PET-OMAD-S (machine-learned potential) predicts that TaMoC<sub>2</sub> (P-3m1, trigonal) has an elastic constant C44 of 223.7 GPa, a Poisson's ratio (Hill average) of 0.237, a longitudinal speed of sound in a polycrystal of 7.148 km/s, a transverse speed of sound in a polycrystal of 4.198 km/s and an elastic Debye temperature of 627.1 K.
PET-MAD-S 1.6+D3(BJ) (machine-learned potential) predicts that Al<sub>4</sub>TeSe<sub>2</sub>S (P3m1, trigonal) has an elastic constant C44 of 7.94 GPa.
DFT-LDA predicts that Ni<sub>3</sub>Si (Pm-3m, cubic) has an elastic constant C44 of 153.2 GPa, a Poisson's ratio (Hill average) of 0.296, a longitudinal speed of sound in a polycrystal of 7.157 km/s, a transverse speed of sound in a polycrystal of 3.850 km/s and an elastic Debye temperature of 592.7 K.
Stillinger-Weber (force field) predicts that CdHg<sub>2</sub>STe<sub>2</sub> (P3m1, trigonal) has an elastic constant C44 of 16.72 GPa, a Poisson's ratio (Hill average) of 0.331, a longitudinal speed of sound in a polycrystal of 3.179 km/s, a transverse speed of sound in a polycrystal of 1.597 km/s and an elastic Debye temperature of 170.6 K.
MACE-MPA-0 (machine-learned potential) predicts that Ag2ClI (R-3m) has an elastic constant C44 of 4.48 GPa, a Poisson's ratio (Hill average) of 0.423, a longitudinal speed of sound in a polycrystal of 2.647 km/s, a transverse speed of sound in a polycrystal of 0.968 km/s and an elastic Debye temperature of 111.0 K.
PET-OMat-S (machine-learned potential) gives MgGeSSe (R3m, rhombohedral) an elastic constant C44 of 28.17 GPa.
PET-OMat-S (machine-learned potential) predicts that Al<sub>4</sub>NPAs<sub>2</sub> (P-42m, tetragonal) has an elastic constant C44 of 64.90 GPa.
PET-OMAD-S (machine-learned potential) gives TaTiN<sub>2</sub> (P-6, hexagonal) an elastic constant C44 of 164.5 GPa, a Poisson's ratio (Hill average) of 0.264, a longitudinal speed of sound in a polycrystal of 6.922 km/s, a transverse speed of sound in a polycrystal of 3.920 km/s and an elastic Debye temperature of 586.9 K.
SevenNet-0 (machine-learned potential) gives TaAgCo<sub>2</sub> (P4/mmm, tetragonal) an elastic constant C44 of 46.38 GPa, a Poisson's ratio (Hill average) of 0.385, a longitudinal speed of sound in a polycrystal of 4.310 km/s, a transverse speed of sound in a polycrystal of 1.866 km/s and an elastic Debye temperature of 261.2 K.
SevenNet-l3i5 (machine-learned potential) predicts that LuGaO<sub>3</sub> (P6<sub>3</sub>cm, hexagonal) has an elastic constant C44 of 104.1 GPa, a Poisson's ratio (Hill average) of 0.300, a longitudinal speed of sound in a polycrystal of 5.843 km/s, a transverse speed of sound in a polycrystal of 3.125 km/s and an elastic Debye temperature of 453.3 K.
rev-vdW-DF2 gives GeSSe (P3m1, trigonal) an elastic constant C44 of 9.73 GPa.
DFT (PBEsol) gives face-centered cubic Au an elastic constant C44 of 35.45 GPa, a Poisson's ratio (Hill average) of 0.435, a longitudinal speed of sound in a polycrystal of 3.289 km/s, a transverse speed of sound in a polycrystal of 1.113 km/s and an elastic Debye temperature of 146.7 K. Measurements on Au (Fm-3m) find a C44 of 41.5 GPa (single crystal), a Poisson's ratio of 0.42, a longitudinal speed of sound of 3240 m/s (293 K, hard drawn), a transverse speed of sound of 1190 m/s (fcc) and a Debye temperature of 165 K (fcc, 0 K, calorimetric).
GFN1-xTB (tight binding) gives Ga<sub>6</sub>PAs<sub>5</sub> (P3m1, trigonal) an elastic constant C44 of 26.02 GPa, a Poisson's ratio (Hill average) of 0.288, a Vickers hardness (empirical estimate) of 4.321 GPa, a longitudinal speed of sound in a polycrystal of 4.482 km/s, a transverse speed of sound in a polycrystal of 2.444 km/s and an elastic Debye temperature of 282.1 K.
MACE-MPA-0 (machine-learned potential) gives TiTaNbIr<sub>9</sub> (P4mm, tetragonal) an elastic constant C44 of 222.5 GPa, a Poisson's ratio (Hill average) of 0.264, a longitudinal speed of sound in a polycrystal of 5.724 km/s, a transverse speed of sound in a polycrystal of 3.239 km/s and an elastic Debye temperature of 435.0 K.
DFT (PBEsol) gives hexagonal InN (remark: doubtful) an elastic constant C44 of 46.91 GPa, a Poisson's ratio (Hill average) of 0.329, a Vickers hardness (empirical estimate) of 7.947 GPa, a longitudinal speed of sound in a polycrystal of 5.450 km/s, a transverse speed of sound in a polycrystal of 2.752 km/s and an elastic Debye temperature of 369.3 K. In the lab, it shows a Knoop hardness of 1140 kgf/mm² (wurtzite) and a Debye temperature of 660 K (298 K). In the lab, InN (P63mc) shows a C44 of 55 GPa (film, grazing-incidence inelastic x-ray scattering).
PET-OMat-S (machine-learned potential) gives α-Ti (P6<sub>3</sub>/mmc, hexagonal) an elastic constant C44 of 46.54 GPa. As measured, it has a C44 of 46.7 GPa (hexagonal, single crystal, 293 K).